crystal, space group, experiment, method, volume [Å^3/atom]
Zn11Li13N12, P1, -, r2SCAN, 9.6
Mn2Ni2Sn3, Pnma, -, r2SCAN, 17.2
palladium(II) selenide, P42/mbc, "volume = 19.50 Å³/atom (153 K, diffraction)", r2SCAN, 20.1
Bi5Y3O12, P212121, -, r²SCAN+U, 16.3
Na3As, P6/mmm, Na3As (P63/mmc): volume = 25.17 Å³/atom (diffraction), r²SCAN+rVV10, 32.4
PtTi7O16, P-42m, -, r2SCAN, 11.5
Tl2WO6, P321, -, r2SCAN, 13.3
Al2Te2S, Imm2, -, r²SCAN+rVV10, 28.8
AsTe3, R-3m, -, r²SCAN+rVV10, 28.4
stannite copper cadmium germanium selenide, -, -, HSE06, 23.4
SrCs2O2, R-3m, -, r2SCAN, 26.1
HfTe3, P21/m, -, r²SCAN+D4, 29.5
Mn8Ca6Na2H3Si15BO45, P1, -, r²SCAN+U, 11.4
PbBe2Hf6Si4Te2, Cmmm, -, r²SCAN+rVV10, 18.4
lutetium(III) telluride, Fddd, -, r²SCAN+D4, 32.8
RhBe2Al, Fm-3m, -, r2SCAN, 10.9
NaSc7V7O32Cl, Fmm2, -, HSE06, 11.8
Al7Sb2Te8, C2, -, r²SCAN+rVV10, 32.5
VSc2Te3, P63/mcm, -, r²SCAN+rVV10, 24.6
Al2Tl2Cd2Ti9C5, P3m1, -, r²SCAN+rVV10, 14.8
gallium monoxide, R-3, -, r2SCAN, 15.5
GaCH3Te, C2, -, r²SCAN+rVV10, 15.7
rock-salt magnesia, -, "volume = 9.35 Å³/atom (300 K, diffraction)", HSE06, 9.3
NdNiB, P4/nmm, -, r2SCAN, 17.3
Ga2ZnP4H4, I-4, -, HSE06, 16.6
ordered NaIn0.5Ga0.5Te2, I-42m, -, r²SCAN+rVV10, 29.7
magnesium orthoarsenate, P21/c, -, HSE06, 13.3
InGdTeO6, P321, -, BEEF-vdW, 13.9
Ti2Si2AsTe, P4mm, -, r2SCAN, 17.1
ordered Mg7Cd3Zn7Te0.5Se17.5, Cm, -, HSEsol, 25.0
LaIrSi3, I4mm, volume = 17.99 Å³/atom (diffraction), r2SCAN, 18.1
Bi2TeO6, P42/mnm, -, r2SCAN, 14.8